DFT results

Within HSE06+D3, C₅FeO₅ in No. 15 (under 3 GPa) is found to have a calculated energy gap of 4.74 eV.

Within DFT (PBEsol), cubic nickel(II) oxide ((001) in-plane biaxial strain of +1.6%, no out-of-plane cell relaxation) (remark: not the ground state; doubtful; without LO-TO splitting) is found to have a maximum zone-center phonon frequency (no LO-TO splitting) of 320 cm⁻¹. Measurements on NiO (Fm-3m) find a highest zone-centre phonon of 399 cm⁻¹ (at room temperature, by infrared reflectivity, on a single crystal).

Ta5Nb3Mn4In4 in I4mm (at 7.5 GPa) was studied in DFT (r2SCAN), where its volume per atom equals 16.3 A^3/atom.

Au₅MgP in No. 123 was studied in MS-B86bl, where its enthalpy of formation equals -0.16 eV atom⁻¹.

Pt in Fm-3m was studied in BLYP, where its density of states N(E) averaged over approximately EF ± 0.2 eV equals 2.054 states/eV per atom and its ⟨vF⟩ equals 3.728 10⁵ m/s.

Within RS-DDH+SOC, PbZrO₃ (PZO) in No. 38 (shear strain of +1.5% between the [100] and [010] directions) is found to have a calculated minimum direct energy gap of 3.994 eV.

CaInSb in No. 194 (under 2 GPa) was studied in r2SCAN+SOC, where its volume per atom equals 27.4 A^3/atom.

Within DFT (r2SCAN), Cd₃S₂Sn₃Te₄ in No. 6 (remark: doubtful: it includes the strain energy of another functional's geometry) is found to have an enthalpy of formation of -0.37 eV atom⁻¹.